orthorhombic Sn2SiGe3 (space group #44); DFT (PBEsol) (remark: doubtful); density of states N(E) averaged over approximately EF ± 0.2 eV 0.056 states/eV per atom
monoclinic NbWS4 (space group #8), 2D sheet, 2 layers; RPBE; density of states N(E) averaged over approximately EF ± 0.2 eV 0.460 states/eV per atom
NbSSe (space group R3m), P substituting for S, 25% P; DFT-LDA; density of states N(E) averaged over approximately EF ± 0.4 eV 0.571 states/eV per atom
wolframite-type scandium orthotantalate; DFT (PBE) (remark: doubtful: it includes the strain energy of another functional's geometry); ΔHf -3.23 eV per atom
HfNbCN (space group P4/mmm), (110) surface, 6.7 Å film; DFT (PBE); mean nearest-neighbor separation 2.192 Å; film thickness (nucleus to nucleus) 4.760 Å; closest atom–atom distance 2.090 Å
rhombohedral GeSi3 (space group #148); DFT (PBE); density of states N(E) averaged over approximately EF ± 0.4 eV 0.129 states/eV per atom
InGaPAs (space group R3m), (11-20) surface, 4.1 Å film; DFT (PBEsol) (remark: doubtful: it includes the strain energy of another functional's geometry); surface energy per unit area 0.57 J m-2
monoclinic Sn5Ge3Si2 (space group #8), Sb on the Sn site (next to 4 Sn), 1 in 15; MACE-MPA-0 (machine-learned potential); energy of substitution 0.04 eV
rhombohedral Ga2AlInO6 (space group #146); SevenNet-l3i5 (machine-learned potential); V/N 10.4 A^3/atom
orthorhombic Ta4NbWC2N4 (space group #44); r2SCAN meta-GGA; density of states N(E) averaged over approximately EF ± 0.4 eV 0.142 states/eV per atom
cubic MgLuYAl (space group #216); DFT (PBEsol); C44 65.40 GPa; polycrystalline Poisson's ratio ν (Hill average) 0.240; longitudinal acoustic velocity (polycrystalline average) 4.450 km s⁻¹; S-wave velocity of the polycrystalline material 2.601 km s⁻¹; ΘD (elastic) 300.5 K
rhombohedral Sb2Se3 (space group R-3m), sheet, 1 layer; r²SCAN+D3(BJ); electron affinity χ 4.78 eV [lab value: Sb2Se3 (Pnma): electron affinity 4.15 eV]
monoclinic Zr2SnPtS8 (space group #12); PBE+D3(BJ); lattice parameter a 11.31 Å; lattice parameter b 7.226 Å; lattice parameter c 8.213 Å; D_calc 4.953 g/cm3; mean nearest-neighbor separation 2.471 Å; lattice angle β of the conventional cell 131.2 deg
orthorhombic Fe2Ni3 (space group #71), (001)-oriented surface, 6.3 Å film; PET-OMat-S (machine-learned potential); surface energy per unit area 2.45 J m-2
tetragonal AgCuSn (space group #139), (100)-oriented surface, 4.1 Å film; DFT (PBEsol); surface energy per unit area 0.92 J m-2
B1 tantalum(IV) carbide, (001)-oriented surface, 4.4 Å film; DFT (PBEsol); surface energy per unit area 2.02 J m-2 [lab value: TaC (phase not stated): mean surface energy 1.29 J/m² (1373 K)]
monoclinic HfZrTiGeO8 (space group #3); HSE06 hybrid DFT (remark: doubtful: it includes the strain energy of another functional's geometry); mixing enthalpy with respect to P2 HfZrTi2O8 and P2 HfZrGe2O8 -2.300 meV/atom
dibarium stannate, (001) surface slab, about 13 Å thick, with Pb for the outermost Ba; DFT (PBE); electron affinity χ 2.74 eV
zinc-blende AlAs (space group F-43m), P substituting for As, 1 in 16; HSE06@PBE; calculated maximum bandgap in the neighbourhood of the Fermi energy 2.100 eV; calculated HOMO-LUMO gap 2.100 eV [lab value: undoped AlAs (F-43m): band gap 2.16 eV]
tetragonal WGeSi (space group #107), (110)-oriented surface, 11.5 Å film; rev-vdW-DF2 (remark: doubtful: it includes the strain energy of another functional's geometry); surface energy per unit area 2.20 J m-2
trigonal BaSr2Ti3O9 (space group #164); DFT (PBEsol); electron effective mass 0.55 m0
Al2In4As5P (space group P1); PET-OMat-S (machine-learned potential); ΔHf -0.32 eV per atom
baddeleyite-type TaNO, (001)-oriented surface, 7.7 Å film; r2SCAN meta-GGA; electron affinity χ 4.98 eV
monoclinic MgZn2Te3 (space group #8), neutral missing Te atom (site 1 of 6), 36-atom cell; HSE06@PBE; calculated maximum bandgap in the neighbourhood of the Fermi energy 2.216 eV; calculated HOMO-LUMO gap 2.216 eV